First-principles data

With GW (G0W0@PBE), we obtain for SiAsCl in Ima2 (external pressure of 1.5 GPa) a computed electronic band gap of 1.63 eV.

Calculations on YMnSb in Pnma with DFT-PBE yield a cell volume per atom of 22.1 Å3/atom.

With DFT-PBEsol, we obtain for SnFeCu2S4 in Fmm2 (+1.5% strain along [100], no Poisson relaxation) a total magnetic moment per atom of 0.00 μB per atom.

With DFT-PBEsol, we obtain for Nb2Ti3N5 in R-3m (-0.8% equibiaxial strain in (10-10)) an electronic DOS in a window of about ±0.2 eV centered on the Fermi energy of 0.414 states/eV per atom, a total energy per atom referenced to zero strain of 2.291 meV per atom and a mean in-plane stress σ_∥ (positive = tensile) of -4.568 GPa.

With DFT-PBEsol, we obtain for ordered Sn0.1Si0.4Ge0.5 in R3m (-2.25% equibiaxial strain in (0001)) a cell volume per atom of 21.8 Å3/atom.

With DFT (r2SCAN), we obtain for monoclinic BiBaO3 in C2/m (under biaxial strain of +2.4% in the (010) plane, other dimensions fixed) a total energy per atom referenced to zero strain of 14.94 meV per atom and a mean in-plane stress σ_∥ (positive = tensile) of 6.011 GPa.

With TPSS, we obtain for TiPbSr2O6 in P4/mmm a cell volume per atom of 13.9 Å3/atom.

With DFT-PBEsol, we obtain for cubic CdS in F-43m a Voigt–Reuss–Hill shear modulus of 17.63 GPa, an aggregate Young's modulus Y (VRH) of 48.27 GPa, a single-crystal elastic constant C11 of 74.37 GPa, a single-crystal elastic constant C12 of 54.95 GPa and a single-crystal elastic constant C44 of 26.27 GPa. In the lab, CdS (P63mc) shows a shear modulus of 15 GPa and a Young's modulus of 42 GPa.

With RPBE, we obtain for V2TiWSi4 in Pmm2 an electronic DOS in a window of about ±0.2 eV centered on the Fermi energy of 0.482 states/eV per atom.

With PW91, we obtain for CuPt-type In0.5Al0.5P (-2.4% equibiaxial strain in (0001)) a hole eff. mass (directional harmonic avg.) of 0.277 m_e.

With CHGNet 0.3.0 (machine-learned potential), we obtain for a 2D sheet of SnSSe (biaxial strain ε_∥ = -2%) a lowest ω_opt(Γ) (< 0 if imaginary) of 101.7 cm-1.

With DFT (r2SCAN), we obtain for Sn2ZrTiO6 in Amm2 an a-axis lattice constant of 7.839 angstrom, a b of 5.816 angstrom, a lattice parameter c of 6.043 angstrom, a volumetric mass density of 5.697 g/cm^3, a mean NN distance of 1.965 angstrom and a smallest first-neighbour distance of tin of 2.161 angstrom.

Calculations on MoW2Nb in Pm (uniaxial strain ε = +1.5% along [100]) with PET-MAD-S 1.6 (machine-learned potential) yield a cell volume per atom of 16.5 Å3/atom.

With DFT (r2SCAN), we obtain for Sc2LuN3 in Immm a cell volume per atom of 12.1 Å3/atom.

Calculations on WNb2HfN4 in Pmm2 (+1% equibiaxial strain in (001)) with DFT-PBEsol yield an electronic DOS in a window of about ±0.2 eV centered on the Fermi energy of 0.205 states/eV per atom, a total energy per atom referenced to zero strain of 4.160 meV per atom and a mean in-plane stress σ_∥ (positive = tensile) of 6.532 GPa.

With DFT (LDA), we obtain for TaAlBa2O6 in Fm-3m (initial space group R-3) a formation energy per atom of -3.42 eV atom⁻¹.

Calculations on MgZnO2 in Pmn21 with rigid-ion Morse (force field) yield a cell volume per atom of 11.8 Å3/atom.

Calculations on AlSb with PBE+D3(BJ) yield a cell volume per atom of 29.3 Å3/atom. As measured, it has a volume of 28.86 Å³/atom (diffraction).

Calculations on ordered Nb0.8Ta0.2N in C2/m with DFT-PBE yield a formation energy per atom of -0.95 eV atom⁻¹.

Calculations on ordered Hf0.5Zr0.5O2 in Pc (+1% equibiaxial strain in (010)) with DFT-PBEsol yield a hole eff. mass (directional harmonic avg.) of 1.855 m_e, a total energy per atom referenced to zero strain of 2.714 meV per atom and a mean in-plane stress σ_∥ (positive = tensile) of 4.280 GPa.

Calculations on Al4P3Sb in Amm2 with DFT (r2SCAN) yield a cell volume per atom of 22.5 Å3/atom.

Calculations on RbYOTe in Pmm2 (-0.75% biaxial strain in the (001) plane) with DFT-PBE (remark: without LO-TO splitting) yield a highest optical phonon frequency at Γ of 378 cm-1.

Calculations on Bi2Sn2SeTe4 in Cm with PET-MAD-S 1.6 (machine-learned potential) yield a lowest ω_opt(Γ) (< 0 if imaginary) of -69.60 cm-1.

Calculations on ZnLi3 in Fm-3m (lattice parameters set to Li3Au values) with vdW-DF2 yield a single-crystal elastic constant C44 of 17.21 GPa and a ν_VRH of 0.351.